DFT results

Q: What does r²SCAN give for Na4Ti3NiO8 [R-3m]?
A: The max. atomic spin moment m$_s$ is 1.650 Bohr magnetons.

Task: estimate the GGA-PBE result for cadmium copper oxide (CdCu$_2$O$_3$) [No. 156].
Answer: mass density 5.990 g/cm^3, mean distance to the closest neighbouring atom 2.010 Å, a-axis lattice constant 3.341 Å, c lattice constant 8.244 Å and average Cu-site bond length (4 nearest neighbors) 1.997 Å

Q: What does GGA-PBE give for a two-dimensional crystal of Sc$_2$Se$_2$Te (biaxial in-plane strain ε = -1.5%)?
A: The conduction-band effective mass is 0.49 mₑ.

Q: What does r2SCAN+rVV10 give for intermetallic TiTaNb$_2$Ir$_8$ [No. 160]?
A: The N(E) within ~0.4 eV of E$_F$ is 0.971 states/eV per atom.

Q: What does GGA-PBE give for ordered Cd$_{0.375}$Zn$_{0.625}$S$_{0.625}$Se$_{0.375}$ [No. 8] (+0.8% [010] uniaxial strain)?
A: The a-axis lattice constant is 27.42 Å, the b-axis length is 4.054 Å, the c lattice constant is 7.020 Å, the mass density is 4.663 g/cm^3, the mean distance to the closest neighbouring atom is 2.430 Å and the minimum first-shell distance around Cd is 2.543 Å.

Q: What does GGA-PBEsol give for Pb2ZrSnO6 [Pmm2]?
A: The ΔH$_f$ is -2.0 eV per atom.

Task: estimate the MACE-MPA-0+D3(BJ) (machine-learned potential) result for lutetium scandium tantalum oxide (LuScTa$_2$O$_8$) [No. 3].
Answer: K$_0$ 154 GPa

Q: What does GFN1-xTB (tight binding) give for Ga8SnGeO16 [P-1] (-2% biaxial strain in the (010) plane)?
A: The V/N is 11 Å^3/atom.

Q: What does HSE06@PBE give for a two-dimensional crystal of Pt$_3$Se$_4$S$_2$?
A: The conduction band minimum below the vacuum level is 4.3 eV.

Q: What does GGA-PBEsol give for InAl$_2$AsBi$_2$ [No. 8] (at the lattice parameters of InAl$_2$AsSb$_2$)?
A: The computed VBM–CBM gap is 0.0 eV.

Task: estimate the PET-OMat-S (machine-learned potential) result for potassium tin tungsten oxide (K$_2$SnWO$_6$) [No. 225].
Answer: wavenumber of the lowest-lying optical phonon at the Brillouin zone centre (negative if imaginary) 124.0 cm-1

Task: estimate the HSE06 result for tin hafnium oxide (SnHfO$_4$) [No. 65].
Answer: computed VBM–CBM gap 4.0 eV

In experiments on LiVS2 (P-3m1), the volume is 15.19 Å³/atom (diffraction).
Task: estimate the AM05 result for 1T-LiVS$_2$ (remark: not the ground state; doubtful: it relaxed to a cell whose proportions differ from the given one's by over 8%).
Answer: V/N 14 Å^3/atom

Q: What does PET-OMat-S (machine-learned potential) give for ordered Ga$_{0.5}$Al$_{0.5}$Sb$_{0.25}$As$_{0.75}$ [No. 42] (applied [001]–[010] shear of +3.6%)?
A: The energy relative to the unstrained structure is 4.767 meV/atom and the stress in shear is 1.671 GPa.

Measurements on Hf0.5Zr0.5O2 (alloy, Pca21) find a static permittivity of 33.66 (at 100 kHz, 12 nm ALD ferroelectric film between TiN electrodes, annealed at 500 °C, from butterfly-shaped voltage sweep, capacitance-voltage).
Task: estimate the GGA-PBEsol result for HfZrO4 [P-4m2] (-0.8% uniaxial strain along [110]).
Answer: static dielectric constant 51

Q: What does GGA-PBEsol give for ordered Ga$_{0.25}$Al$_{0.75}$N [No. 215] (applied [001]–[110] shear of +3.6%)?
A: The hole eff. mass (directional harmonic avg.) is 0.666 mₑ, the energy relative to the unstrained structure is 7.419 meV/atom and the stress in shear is 6.174 GPa.